Calculated properties

* Mn<sub>3</sub>Si (trimanganese silicide) [Fm-3m, No. 225], under uniaxial strain of +1% in the [111] direction: GGA-PBEsol (remark: doubtful) a-axis length 5.576 Å, density 7.392 g/cm³, avg. NN distance r<sub>NN</sub> 2.408 Å, shortest Mn–neighbor distance in the first coordination shell 2.408 Å, maximum first-shell bond length around manganese 2.435 Å, mean ε<sub>trans</sub> -0.231 % [measured: unstrained Mn3Si (cubic AlFe3-type, Fm-3m): a = 5.72 Å (powder, 300 K, X-ray diffraction); unstrained Mn3Si (low temperature form, Fm-3m): density 6.71 g/cm³ (pycnometry)]